DSH predicts that TiGeO4 (Cmmm) (+0.75% uniaxial strain along [001]) has a theoretical E_gap of 3.70 eV.

HSE06 hybrid DFT gives magnesium dioxide (MgO₂) (Pa-3) (-3% biaxial strain in the (001) plane) a theoretical E_gap of 6.62 eV. Experimentally, MgO2 (Pa-3) has an optical gap of 4.41 eV (nanostructure, UV-Vis absorption).

OFR2 gives distrontium copper trioxide (Sr₂CuO₃) (Immm) a theoretical E_gap of 0.00 eV. In the lab, Sr2CuO3 (Immm) shows a band gap of 1.5 eV (single-chain cuprate).

optPBE-vdW gives cubic zinc dioxide a theoretical E_gap of 2.18 eV. In experiments on ZnO2 (Pa-3), the band gap is 4.6 eV (nanostructure, optical absorption).